DFT results

Experimentally, SiO2 (P42/mnm) has a highest zone-centre phonon of 966.2 cm⁻¹ (Raman).
Task: estimate the PET-OMat-S (machine-learned potential) result for orthorhombic tridymite (SiO₂) [C222₁] (remark: without LO-TO splitting).
Answer: highest phonon wavenumber at q = 0 (without LO–TO splitting) 1232 cm^-1

Q: What does SevenNet-0 (machine-learned potential) give for Au3Cd3AlAs [Pmm2] (remark: without LO-TO splitting)?
A: The highest phonon wavenumber at q = 0 (without LO–TO splitting) is 249 cm^-1.

Task: estimate the PET-OMat-S (machine-learned potential) result for Mn₂Fe₂PdNi₃ [P4mm] (remark: without LO-TO splitting).
Answer: highest phonon wavenumber at q = 0 (without LO–TO splitting) 260 cm^-1

When unstrained Ge (4-layer polytype, P63/mmc) is measured, the highest zone-centre phonon is 299 cm⁻¹ (powder, Raman).
Q: What does GFN1-xTB (tight binding) give for 2H-Ge (+0.75% (0001) biaxial strain) (remark: without LO-TO splitting)?
A: The highest phonon wavenumber at q = 0 (without LO–TO splitting) is 228 cm^-1.

In the lab, WSi2 (I4/mmm) shows a highest zone-centre phonon of 450 cm⁻¹ (film, Raman scattering).
Task: estimate the revPBE result for tetragonal WSi₂ [I4/mmm] (remark: without LO-TO splitting).
Answer: highest phonon wavenumber at q = 0 (without LO–TO splitting) 445 cm^-1

Q: What does PET-OMat-S (machine-learned potential) give for Pb₃Zr₂Se₇ [I4/mmm] (remark: without LO-TO splitting)?
A: The highest phonon wavenumber at q = 0 (without LO–TO splitting) is 237 cm^-1.

Task: estimate the PBE result for WMoO6 [P4mm] (-2.4% biaxial strain in the (001) plane) (remark: without LO-TO splitting).
Answer: highest phonon wavenumber at q = 0 (without LO–TO splitting) 1047 cm^-1

Task: estimate the PET-OMat-S (machine-learned potential) result for Na4Cd2CS2 [P4/mmm] (remark: without LO-TO splitting).
Answer: highest phonon wavenumber at q = 0 (without LO–TO splitting) 301 cm^-1

Task: estimate the PBE result for ZnSiN₂ [R3m] (-1.6% (0001) biaxial strain) (remark: without LO-TO splitting).
Answer: highest phonon wavenumber at q = 0 (without LO–TO splitting) 1005 cm^-1

Experiment gives unstrained CsO (Immm) a highest zone-centre phonon of 742.5 cm⁻¹ (powder, Raman).
Task: estimate the PBEsol result for CsO [Immm] (+2% biaxial strain in the (100) plane) (remark: without LO-TO splitting).
Answer: highest phonon wavenumber at q = 0 (without LO–TO splitting) 830 cm^-1

When unstrained ZrTiO4 (zirconium titanate, Zr/Ti disordered, Pbcn) is measured, the highest zone-centre phonon is 790 cm⁻¹ (powder, Raman spectroscopy).
Q: What does PBE give for ZrTiO₄ [P2₁2₁2] ((010) plane strained biaxially by -1.5%, remaining dimensions unchanged) (remark: without LO-TO splitting)?
A: The highest phonon wavenumber at q = 0 (without LO–TO splitting) is 788 cm^-1.

Task: estimate the LDA result for rock-salt ZrN (remark: without LO-TO splitting).
Answer: highest phonon wavenumber at q = 0 (without LO–TO splitting) 513 cm^-1

Task: estimate the PBEsol result for ScAlB2N4 [P3m1] (remark: without LO-TO splitting).
Answer: highest phonon wavenumber at q = 0 (without LO–TO splitting) 1145 cm^-1

Q: What does PET-MAD-S 1.6 (machine-learned potential) give for Pb₄Cd₄S₇Se [Cm] (remark: without LO-TO splitting)?
A: The highest phonon wavenumber at q = 0 (without LO–TO splitting) is 291 cm^-1.

Q: What does PBE give for a sheet of HfSeTe (in-plane strain: +1.2%, biaxial) (remark: without LO-TO splitting)?
A: The highest phonon wavenumber at q = 0 (without LO–TO splitting) is 197 cm^-1.

Task: estimate the PET-OMat-S (machine-learned potential) result for CaMg₄Y [P6̄m2] (remark: without LO-TO splitting).
Answer: highest phonon wavenumber at q = 0 (without LO–TO splitting) 306 cm^-1

Q: What does PET-MAD-S 1.6 (machine-learned potential) give for MgSc₂S₄ [Fd3̄m] (remark: without LO-TO splitting)?
A: The highest phonon wavenumber at q = 0 (without LO–TO splitting) is 358 cm^-1.

Task: estimate the PBEsol result for Zn₂SeTe [P4̄m2] (remark: without LO-TO splitting).
Answer: highest phonon wavenumber at q = 0 (without LO–TO splitting) 195 cm^-1

Task: estimate the Stillinger-Weber (force field) result for a sheet of WSSe (in-plane strain: +2.4%, biaxial) (remark: without LO-TO splitting).
Answer: highest phonon wavenumber at q = 0 (without LO–TO splitting) 483 cm^-1

Task: estimate the MACE-MPA-0 (machine-learned potential) result for Bi2FeAlO6 [P4/mmm] (remark: without LO-TO splitting).
Answer: highest phonon wavenumber at q = 0 (without LO–TO splitting) 593 cm^-1

Q: What does PET-MAD-S 1.6 (machine-learned potential) give for Ga₂AsCl [Pmn2₁] (-2% (001) biaxial strain) (remark: without LO-TO splitting)?
A: The highest phonon wavenumber at q = 0 (without LO–TO splitting) is 301 cm^-1.

Task: estimate the PBE+D3(BJ) result for W₄S₇Se [P3m1] (+0.8% (0001) biaxial strain) (remark: without LO-TO splitting).
Answer: highest phonon wavenumber at q = 0 (without LO–TO splitting) 431 cm^-1

Task: estimate the PET-OMat-S (machine-learned potential) result for W₃MoO₁₂ [Cmmm] (remark: without LO-TO splitting).
Answer: highest phonon wavenumber at q = 0 (without LO–TO splitting) 975 cm^-1

Q: What does MACE-MPA-0 (machine-learned potential) give for LiBaP [P6̄2m] ((0001) plane strained biaxially by +2.4%, remaining dimensions unchanged) (remark: without LO-TO splitting)?
A: The highest phonon wavenumber at q = 0 (without LO–TO splitting) is 252 cm^-1.